hexagonal HfMoSi in P-62m was studied in DFT (r2SCAN), where its modulus of rigidity equals 102 GPa and its modulus of elasticity in tension equals 260 GPa.
Within DFT (r2SCAN), rhombohedral CdNiO3 in R-3 is found to have a modulus of rigidity of 57 GPa and a modulus of elasticity in tension of 153 GPa.
Sc2Ni3Si4 in Cmce was studied in DFT-PBE, where its modulus of rigidity equals 70 GPa and its modulus of elasticity in tension equals 182 GPa.
Within r²SCAN+rVV10, cubic Ba2AgBi in Fm-3m is found to have a modulus of rigidity of 18 GPa and a modulus of elasticity in tension of 45 GPa.
Within DFT (r2SCAN), hexagonal Tc2GaC in P6_3/mmc is found to have a modulus of rigidity of 67 GPa and a modulus of elasticity in tension of 181 GPa.
Within DFT-PBE, hexagonal Zr2BS in P6_3/mmc is found to have a modulus of rigidity of 101.5 GPa and a modulus of elasticity in tension of 246 GPa.
In experiments on NiBe (Pm-3m), the Young's modulus is 186 GPa (B2). CsCl-type nickel beryllide was studied in DFT-PBE, where its modulus of rigidity equals 52 GPa and its modulus of elasticity in tension equals 141 GPa.
Within r²SCAN+rVV10, hexagonal K2SrPb in P6_3/mmc is found to have a modulus of rigidity of 8 GPa and a modulus of elasticity in tension of 21 GPa.
Experimentally, VSi2 (P6222) has a shear modulus of 142 GPa and a Young's modulus of 331 GPa. Within DFT (r2SCAN), tetragonal vanadium disilicide in I4/mmm is found to have a modulus of rigidity of 137.1 GPa and a modulus of elasticity in tension of 330 GPa.
Within r²SCAN+rVV10, hexagonal K3Mo6Te6F in P-6m2 is found to have a modulus of rigidity of 14.8 GPa and a modulus of elasticity in tension of 36.8 GPa.
Within r²SCAN+U, Ba2WMoO6 in I4/mmm is found to have a modulus of rigidity of 91.5 GPa and a modulus of elasticity in tension of 232 GPa.
rhombohedral Tl2BaTe2 in R-3m was studied in r²SCAN+rVV10, where its modulus of rigidity equals 14 GPa and its modulus of elasticity in tension equals 35 GPa.
orthorhombic Mn11SiO24 in Cmmm was studied in r²SCAN+U, where its modulus of rigidity equals 127.7 GPa and its modulus of elasticity in tension equals 328 GPa.
orthorhombic Na2AuBi in Cmcm was studied in r²SCAN+rVV10, where its modulus of rigidity equals 14 GPa and its modulus of elasticity in tension equals 36 GPa.
hexagonal KReN2 in P6_3/mmc was studied in r²SCAN+rVV10, where its modulus of rigidity equals 119 GPa and its modulus of elasticity in tension equals 295 GPa.
When PbTiO3 (P4mm) is measured, the Young's modulus is 81 GPa (298 K). Within r²SCAN+rVV10, rhombohedral lead titanate in R-3 is found to have a modulus of rigidity of 31 GPa and a modulus of elasticity in tension of 75 GPa.
Within DFT (r2SCAN), hexagonal Y3Ni2CuAl3 in P-62m is found to have a modulus of rigidity of 42 GPa and a modulus of elasticity in tension of 110 GPa.
Within r²SCAN+rVV10, cubic ScPtP in F-43m is found to have a modulus of rigidity of 50 GPa and a modulus of elasticity in tension of 135 GPa.
Within DFT-PBE, TbGa in Cmcm is found to have a modulus of rigidity of 39 GPa and a modulus of elasticity in tension of 98 GPa.
Within DFT (r2SCAN), tetragonal SrCa2BiN in P4/mmm is found to have a modulus of rigidity of 46.7 GPa and a modulus of elasticity in tension of 109 GPa.
orthorhombic Na2ZnSe2 in Ibam was studied in r²SCAN+rVV10, where its modulus of rigidity equals 13 GPa and its modulus of elasticity in tension equals 35 GPa.
K2CuMnCl6 in Pbam was studied in r²SCAN+rVV10, where its modulus of rigidity equals 17 GPa and its modulus of elasticity in tension equals 44 GPa.
cubic RbAgCl2 in Pa-3 was studied in DFT (r2SCAN), where its modulus of rigidity equals 3 GPa and its modulus of elasticity in tension equals 9 GPa.
Within DFT-PBE, tetragonal CeCoIn5 in P4/mmm is found to have a modulus of rigidity of 39.3 GPa and a modulus of elasticity in tension of 98 GPa.
Within DFT (r2SCAN), YNi2Tl in Pmma is found to have a modulus of rigidity of 43 GPa and a modulus of elasticity in tension of 111 GPa.
Within DFT (r2SCAN), cubic LiEuH3 in Pm-3m is found to have a modulus of rigidity of 52.5 GPa and a modulus of elasticity in tension of 116 GPa.
Within r²SCAN+U, cubic CsNiCrBr6 in F-43m is found to have a modulus of rigidity of 20 GPa and a modulus of elasticity in tension of 51 GPa.
In experiments on BeAl2O4 (chrysoberyl, Pnma), the shear modulus is 160 GPa (single crystal, 298 K, isotropic average). In experiments on BeAl2O4 (alexandrite, Pnma), the Young's modulus is 451 GPa. BeAl2O4 in P-3m1 was studied in DFT (r2SCAN), where its modulus of rigidity equals 151.8 GPa and its modulus of elasticity in tension equals 372 GPa.
monoclinic Ba2P7Br in P2_1/m was studied in DFT (r2SCAN), where its modulus of rigidity equals 17 GPa and its modulus of elasticity in tension equals 43 GPa.
Within DFT (r2SCAN), hexagonal ZrOsSi in P-62m is found to have a modulus of rigidity of 119 GPa and a modulus of elasticity in tension of 304 GPa.
As measured, AlO2H (Pmn21) has a shear modulus of 145.2 GPa (single crystal, Brillouin scattering). Within DFT-PBE, AlO2H in Pnnm is found to have a modulus of rigidity of 153 GPa and a modulus of elasticity in tension of 368 GPa.
Within DFT (r2SCAN), tetragonal Ac4Ni3O9 in I4mm is found to have a modulus of rigidity of 61 GPa and a modulus of elasticity in tension of 160 GPa.